DFT results

BiCu$_7$O$_{12}$ (space group Im$\bar{3}$); r²SCAN; energy of formation -0.7 eV per atom
B$_6$CrTa$_2$ (space group P6/mmm); r2SCAN+rVV10; net moment 0.3 μB per atom
IrLaSi (space group P2$_1$3), face: (1 0 0); r²SCAN; surface energy of the lowest termination of (100) 1.15 J/m²
(10$\bar{1}$4) B$_3$Mo surface (space group R$\bar{3}$m); GGA-PBEsol; surface energy 3.4 J/m²
Ag$_{16}$Cu$_8$P$_7$RhSe$_{32}$ (space group P1); r²SCAN; shear modulus 13 GPa; Young's modulus 35 GPa
HgMgSe$_4$Zn$_2$ (space group I$\bar{4}$2m), interstitial He ($\mathrm{He_{i}}$); r2SCAN+rVV10; binding energy of one added He atom -0.52 eV; volume that one added He atom takes up 3.7 Å³; change of the cell's net moment with one He atom added 0.00 μB
N$_2$TiZr$_2$ (space group Immm), slab: large; RPBE; adsorption energy of H by RPBE -0.74 eV
HgMg$_3$Te$_4$ (space group P$\bar{4}$3m), neutral Hg vacancy (VHg), Hg-rich conditions; r2SCAN+rVV10; defect formation energy 2.6 eV
Mg (space group Im$\bar{3}$m); r²SCAN; net moment 0.0 μB per atom
Mg$_4$SSe$_2$Te (space group P$\bar{4}$m2); r2SCAN+U, scaled to measurement; energy of Mn²⁺'s emission from r2SCAN+U 2.26 eV
alpha-O$_8$V$_2$Zn$_3$, neutral O vacancy ($\mathrm{Vac_{O}}$); r2SCAN with the RPA's correction; energy of a vacancy of O with the RPA's correction 4.79 eV
RhPd (space group R-3m); r²SCAN; net moment 0.0 μB per atom
Ba4InSbO8 (space group Cmmm); r²SCAN; density 6.54 g/cm³; energy above competing phases -55 meV/atom; cohesive energy 5.12 eV/atom
(001) Ag$_2$SSe$_3$SiZn surface (space group Cm); r2SCAN+rVV10; semilocal ionisation energy 4.70 eV; semilocal electron affinity 3.65 eV
CaMg$_2$N$_2$ (space group P$\bar{3}$m1), gap: HSE06, wavelength: 589, thickness: 500; r2SCAN with independent particles and HSE06's gap; spread of the onset of absorption between polarisations 0.08 eV; absorption coefficient at 589 nm 0.00 per μm; limiting solar efficiency of a film 500 nm thick 2.2 %; electronic permittivity by independent particles 4.85; Abbe number 15.1
Cd$_4$MgO$_5$ (space group R$\bar{3}$m); HSE; calculated band gap 1.5 eV
Cu5In (space group P-62m); r²SCAN; density 9.19 g/cm³; energy above competing phases 35 meV/atom; cohesive energy 3.63 eV/atom; states at Fermi level 0.28 per eV per atom
CsTmW2O8 (space group C2/c); HSE (remark: 4f levels left out); calculated least direct gap 5.01 eV; calculated band gap with spin-orbit coupling 4.95 eV
(010) AuGeP$_3$Si surface (space group Cm); RPBE; adsorption energy of O by RPBE -0.16 eV; adsorption energy of CO by RPBE -0.08 eV; adsorption energy of O less that of CO by RPBE -0.08 eV
trirutile MgO$_6$Sb$_2$; r²SCAN; calculated band gap 2.1 eV [experimental value: band gap 4.05 eV (powder, UV-vis diffuse reflectance)]
quartz-type AlAsO$_4$; r²SCAN; energy of formation -2.2 eV per atom [experimental value: formation enthalpy -1431.1 kJ/mol (298.15 K)]
cubic Ge$_2$Ho$_2$O$_7$; HSE (remark: 4f levels left out); calculated least direct gap 5.38 eV
(001) IrLiSn$_4$ surface (space group I4/mcm); RPBE; adsorption energy of O by RPBE 0.54 eV; adsorption energy of OOH by RPBE 2.98 eV; adsorption energy of O less that of OOH by RPBE -2.44 eV
(110) Fe$_4$HfMn surface (space group F$\bar{4}$3m); r²SCAN; surface energy 2.3 J/m²
(110) IrMo$_3$ surface (space group Pm$\bar{3}$n); GGA-PBEsol; work function 4.4 eV
O$_8$SnZr$_3$ (space group P2); G0W0 with spin-orbit coupling; calculated band gap 5.7 eV
DyPdTl (space group P$\bar{6}$2m); r²SCAN; shear modulus 29 GPa; Young's modulus 79 GPa
CuIn$_3$Sb$_2$Te$_2$ (space group P$\bar{4}$m2); a search for surface states (r2SCAN+rVV10) (remark: a narrow gap among heavy atoms, without spin-orbit coupling); calculated semilocal surface band gap 0.12 eV
(101) GeSn$_3$ surface (space group P$\bar{4}$m2); r2SCAN+rVV10; surface energy 0.8 J/m²
Cu$_3$Si$_2$Sr (space group Cmcm); r²SCAN; net moment 0.0 μB per atom
(20$\bar{3}$) CaMg$_{15}$S$_8$Te$_8$ surface (space group C2); r²SCAN; surface energy 0.5 J/m²
MgNi2P (space group Pnma), (001) surface, no spin; r²SCAN; work function 4.3 eV